| crystal | symmetry | system | expt. | functional | result |
|---|---|---|---|---|---|
| Ba2BiIrO6 | R-3 | (10-11) surface | - | r2SCAN meta-GGA | valence band maximum below the vacuum level 2.97 eV |
| magnesium antimonate | P-31m, no. 162 | - | MgSb2O6 (P42/mnm): volume = 10.97 Å³/atom (diffraction) | r2SCAN meta-GGA | average volume per atom 11.7 Å3/atom |